Calculated properties

r2SCAN meta-GGA run on tetragonal IrRhPt10 (No. 139) finished: volume = 15 Å3/atom
r2SCAN meta-GGA run on hexagonal FeIn (No. 191) finished: volume = 19 Å3/atom
r2SCAN meta-GGA run on rhombohedral ZnSnP2 (No. 160) finished: volume = 23 Å3/atom
SevenNet-0 (machine-learned potential) run on rhombohedral RbYS2 (No. 160) finished: volume = 28 Å3/atom [experiment: RbYS2 (R-3m): volume = 26.95 Å³/atom (302 K, diffraction)]
GGA-PBEsol run on monoclinic BaPtZnIn (No. 8) finished: volume = 26 Å3/atom
BEEF-vdW run on Sr2Sb2O2S3 (C2/m), +2.4% biaxial strain in the (001) plane finished: volume = 24 Å3/atom
GGA-PBEsol run on tetragonal MoPt3Zn2 (No. 123) finished: volume = 14 Å3/atom
PET-OMAD-S (machine-learned potential) run on orthorhombic MgSiN2, +0.75% biaxial strain parallel to (100) finished: volume = 11 Å3/atom